DFT results

compound & symmetry & theory & volume per atom [A^3/atom] & experimental value \\
\hline
KRhS2 & P-3m1 & r2SCAN+D3(BJ)-ATM & 20.0 & - \\
powellite (calcium molybdate) & - & HSE06 & 13.1 & volume = 12.99 Å³/atom (298 K, diffraction) \\
La₂STeH₂ & P3̄m1, No. 164 & HSE12 & 20.2 & - \\
intermetallic Ni₃PdAg & C2/c, No. 15 & r2SCAN & 12.9 & - \\